Simulation summary

When C10H10Br6IN2P in C2/m, #12 (under 1 GPa) is calculated with HSE06+D3, the computed smallest direct gap is 1.677 eV.
When PbGeTeO6 in P312, #149 is calculated with PBEsol, the static dielectric constant is 17.0. Experiment gives it a static permittivity of 21 (trigonal layered, ordered Ge/Te octahedra, ceramic, along c, 300 K, dielectric measurement).
When Zn3Ge in Pmmn, #59 (constrained to the Cu3Ge lattice) is calculated with vdW-DF, the density of states within about 0.4 eV of the Fermi level is 0.267 states/eV per atom.
We ran PBEsol+DMFT on MnRhCoGe in F-43m, #216 and found that its largest lasting moment of a d shell in the paramagnet is 3.683 μB and its largest instantaneous moment of a d shell is 3.817 μB.